Simulation summary

As measured, CuAlO2 (P63/mmc) has a volume of 9.99 Å³/atom (diffraction). CHGNet 0.3.0 (machine-learned potential) predicts that 2H-CuAlO2 (space group P63/mmc) has a volume of 10.2 Å³/atom. LDA predicts that Sr₂Br₃I (space group #187) (+2.25% biaxial strain in the (10-10) plane) has an electron effective mass of 0.40 m_e. PET-MAD-S 1.6 (machine-learned potential) gives SrPbF₄ (space group #123) a volume of 16.8 Å³/atom. PET-MAD-S 1.6+D3(BJ) (machine-learned potential) predicts that Na₃Ba₃BiP₂ (space group #174) (+1.8% shear strain between [0001] and [11-20]) has an energy relative to the unstrained cell of 0.848 meV/atom and a shear stress of 0.486 GPa. HSE06@PBE gives Mg₂Zn₂TeSe₃ (space group #42) a calculated smallest direct gap of 2.381 eV. PBE gives Ca₂TiPbO₆ (space group #38) a hole mass (harmonic mean over directions) of 1.056 m_e. PBE predicts that Al₃PAs₂ (space group #44) has a volume of 22.7 Å³/atom. r2SCAN predicts that Ruddlesden-Popper Sr₂ZrO₄ has a density of 5.051 g/cm³, a mean distance to the nearest neighbour of 2.172 Å, a lattice constant a of 4.123 Å, a lattice constant c of 12.78 Å and a mean distance from the Zr site to its 6 nearest neighbours of 2.077 Å. PET-MAD-S 1.6 (machine-learned potential) predicts that BaHfPBi (space group #160) has a shear modulus (Hill average) of 36.68 GPa, a Young's modulus (Hill average) of 90.44 GPa, an elastic constant C11 of 95.42 GPa, an elastic constant C12 of 18.83 GPa, an elastic constant C13 of 44.35 GPa and an elastic constant C33 of 113.1 GPa. r2SCAN gives Cd5ZnS5Se (space group P2) a hole mass (harmonic mean over directions) of 0.364 m_e. PBEsol gives Be₃ZnO₃Se (space group #6) a volume of 10.9 Å³/atom. PBE gives CaFCl (space group #129) (+1.5% biaxial strain in the (001) plane) an electron effective mass of 0.70 m_e. PBEsol predicts that VWC2 (space group P-6m2) has a density of states within about 0.2 eV of the Fermi level of 0.524 states/eV per atom and a mean Fermi velocity of 4.631 10⁵ m/s. As measured, SiC (P63mc) has a volume of 10.34 Å³/atom (diffraction). SevenNet-l3i5 (machine-learned potential) predicts that 2H-SiC (space group P63mc) has a volume of 10.5 Å³/atom. Stillinger-Weber (force field) predicts that Zn₄SSe₂Te (space group #6) has a bulk modulus of 79 GPa. As measured, PdSn4 (Ccce) has a formation enthalpy of -135 kJ/mol. LDA predicts that PdSn₄ (space group #68) has a formation energy of -0.28 eV/atom. LDA predicts that an isolated sheet of molybdenum diselenide (remark: without LO-TO splitting) has a highest zone-center phonon of 361 cm-1. r2SCAN gives MnFePt (space group #156) a density of states within about 0.2 eV of the Fermi level of 1.264 states/eV per atom and a mean Fermi velocity of 3.294 10⁵ m/s. PBEsol gives tantalum monosulfide (space group #194) a density of states within about 0.2 eV of the Fermi level of 0.601 states/eV per atom and a mean Fermi velocity of 5.941 10⁵ m/s. PBE gives cubic perovskite yttrium orthoaluminate (space group #221) a hole mass (harmonic mean over directions) of 0.752 m_e, a shear modulus (Hill average) of 136.7 GPa, a Young's modulus (Hill average) of 334.2 GPa, an elastic constant C11 of 368.0 GPa and an elastic constant C12 of 117.4 GPa. WC gives TiSi₄C₅ (space group #160) an electron effective mass of 1.00 m_e. SevenNet-0 (machine-learned potential) gives Nb4Cr4CN3 (space group Amm2) (+6.75% shear strain between [100] and [010]) an energy relative to the unstrained cell of 22.87 meV/atom and a shear stress of 10.11 GPa. MACE-MPA-0 (machine-learned potential) predicts that Fe₆PtPd₅ (space group #123) (remark: without LO-TO splitting) has a highest zone-center phonon of 230 cm-1. Experiment gives CrSi2 (P6422) at ambient pressure a highest zone-centre phonon of 456 cm⁻¹ (single crystal, 295 K, circularly polarised Raman). PBE gives hexagonal chromium disilicide (at 4.5 GPa) (remark: without LO-TO splitting) a highest zone-center phonon of 482 cm-1.